{"formula": "cubic Cs2PdH6 (cesium palladium hydride)", "sg": "#225", "case": "under 3 GPa", "xc": "r2SCAN", "remark": "without LO-TO splitting", "maximum zone-center phonon frequency (no LO-TO splitting) [1/cm]": 1998}
{"formula": "tetragonal Ti4NiPd intermetallic", "sg": "#123", "xc": "PET-OMat-S (machine-learned potential)", "remark": "without LO-TO splitting", "maximum zone-center phonon frequency (no LO-TO splitting) [1/cm]": 305}
{"formula": "YHfRuAg", "sg": "P4mm", "xc": "HSE06", "remark": "without LO-TO splitting", "maximum zone-center phonon frequency (no LO-TO splitting) [1/cm]": 188}
{"formula": "monoclinic KMgCuS2 (potassium magnesium copper sulfide)", "sg": "#13", "case": "under 1.5 GPa", "xc": "PBEsol", "remark": "without LO-TO splitting", "maximum zone-center phonon frequency (no LO-TO splitting) [1/cm]": 426}
{"formula": "hexagonal Ge1 Ru6 Si2", "sg": "#174", "xc": "PBEsol", "remark": "without LO-TO splitting", "maximum zone-center phonon frequency (no LO-TO splitting) [1/cm]": 467}
{"formula": "ZnO2", "sg": "Pa-3", "case": "+1% biaxial strain in the (001) plane", "xc": "PET-OMat-S (machine-learned potential)", "remark": "without LO-TO splitting", "maximum zone-center phonon frequency (no LO-TO splitting) [1/cm]": 842}
{"formula": "L21 NbNi2Ga", "xc": "HSE06", "remark": "without LO-TO splitting", "maximum zone-center phonon frequency (no LO-TO splitting) [1/cm]": 205}
{"formula": "rhombohedral Hg3 Mg1 S2 Te2", "sg": "#160", "case": "+2% (0001) biaxial strain", "xc": "vdW-DF2", "remark": "without LO-TO splitting", "maximum zone-center phonon frequency (no LO-TO splitting) [1/cm]": 237}
{"formula": "hexagonal Al1 As1 H1 Na1", "sg": "#186", "xc": "r2SCAN", "remark": "without LO-TO splitting", "maximum zone-center phonon frequency (no LO-TO splitting) [1/cm]": 1675}
{"formula": "Co3AgC", "sg": "Pm-3m", "xc": "r2SCAN", "remark": "doubtful; without LO-TO splitting", "maximum zone-center phonon frequency (no LO-TO splitting) [1/cm]": 620}
{"formula": "tetragonal As1 La1 Ru2 Si1", "sg": "#107", "case": "-1% (001) biaxial strain", "xc": "PET-MAD-S 1.6 (machine-learned potential)", "remark": "without LO-TO splitting", "maximum zone-center phonon frequency (no LO-TO splitting) [1/cm]": 340}
{"formula": "Ba2ZnTe2F2", "sg": "P-4m2", "xc": "HSE06", "remark": "without LO-TO splitting", "maximum zone-center phonon frequency (no LO-TO splitting) [1/cm]": 256}
{"formula": "YSF", "sg": "Pnma", "case": "-3% biaxial strain in the (001) plane", "xc": "r²SCAN+D3(BJ)", "remark": "without LO-TO splitting", "maximum zone-center phonon frequency (no LO-TO splitting) [1/cm]": 484}
{"formula": "Cu2GeS2Se", "sg": "Imm2", "case": "-1% biaxial strain in the (001) plane", "xc": "PBEsol", "remark": "without LO-TO splitting", "maximum zone-center phonon frequency (no LO-TO splitting) [1/cm]": 383}
{"formula": "B2AsN", "sg": "P-4m2", "case": "+0.5% biaxial strain in the (001) plane", "xc": "rev-vdW-DF2", "remark": "without LO-TO splitting", "maximum zone-center phonon frequency (no LO-TO splitting) [1/cm]": 832}
{"formula": "tetragonal Ag1 H1 I2", "sg": "#140", "xc": "PBEsol", "remark": "without LO-TO splitting", "maximum zone-center phonon frequency (no LO-TO splitting) [1/cm]": 878}
{"formula": "trigonal Hf1 La1 O6 Sb1", "sg": "#149", "xc": "SevenNet-0+D3(BJ) (machine-learned potential)", "remark": "without LO-TO splitting", "maximum zone-center phonon frequency (no LO-TO splitting) [1/cm]": 642}
{"formula": "tetragonal LiYTe2 (lithium yttrium telluride)", "sg": "#123", "xc": "PET-OMat-S (machine-learned potential)", "remark": "without LO-TO splitting", "maximum zone-center phonon frequency (no LO-TO splitting) [1/cm]": 212}
{"formula": "hexagonal B1 Ca3 O3 P1", "sg": "#194", "xc": "PBEsol+D3(BJ)", "remark": "without LO-TO splitting", "maximum zone-center phonon frequency (no LO-TO splitting) [1/cm]": 1326}
{"formula": "tetragonal TaNbCu3Al3 intermetallic", "sg": "#99", "case": "-1.5% (001) biaxial strain", "xc": "PET-OMAD-S (machine-learned potential)", "remark": "without LO-TO splitting", "maximum zone-center phonon frequency (no LO-TO splitting) [1/cm]": 365}
{"formula": "monoclinic LaAlTa2O8 (lanthanum aluminum tantalum oxide)", "sg": "#10", "xc": "PBEsol", "remark": "without LO-TO splitting", "maximum zone-center phonon frequency (no LO-TO splitting) [1/cm]": 813}
{"formula": "Hf2S", "sg": "P63/mmc", "case": "-0.75% biaxial strain in the (0001) plane", "xc": "PBEsol", "remark": "without LO-TO splitting", "maximum zone-center phonon frequency (no LO-TO splitting) [1/cm]": 327}
{"formula": "monoclinic LiO8 (lithium oxide)", "sg": "#8", "case": "under 3 GPa", "xc": "r2SCAN", "remark": "without LO-TO splitting", "maximum zone-center phonon frequency (no LO-TO splitting) [1/cm]": 1548}
{"formula": "rock-salt gallium(II) telluride", "sg": "#225", "case": "ε_[111] = -3%, uniaxial", "experiment": "unstrained GaTe (monoclinic, C2/m): highest zone-centre phonon = 283.8 cm⁻¹ (angle-resolved polarized Raman)", "xc": "PBEsol", "remark": "without LO-TO splitting", "maximum zone-center phonon frequency (no LO-TO splitting) [1/cm]": 99}